r2SCAN+rVV10 run on SnInLi5 [No. 160] finished: shear elastic modulus = 25 GPa, elastic modulus = 58 GPa
DFT (r2SCAN) run on In2HgCu2S5 [No. 5] finished: shear elastic modulus = 24 GPa, elastic modulus = 65 GPa
DFT (r2SCAN) run on GaZn3Y4 [No. 25] finished: shear elastic modulus = 36 GPa, elastic modulus = 91 GPa
DFT (r2SCAN) run on NbIr2 [I41/amd] finished: shear elastic modulus = 147 GPa, elastic modulus = 381 GPa
DFT (r2SCAN) run on IrLaGeO [No. 129] finished: shear elastic modulus = 49 GPa, elastic modulus = 127 GPa
r2SCAN+rVV10 run on SrSiN2 [No. 14] finished: shear elastic modulus = 39 GPa, elastic modulus = 104 GPa
DFT (r2SCAN) run on TaNiOs [P21/m] finished: shear elastic modulus = 81 GPa, elastic modulus = 221 GPa
r2SCAN+rVV10 run on rhombohedral antimony tritelluride finished: shear elastic modulus = 20.2 GPa, elastic modulus = 49.8 GPa; vs observed: shear modulus 18 GPa (polycrystal, 300 K, resonant ultrasound), Young's modulus 45 GPa (polycrystal, 300 K, resonant ultrasound)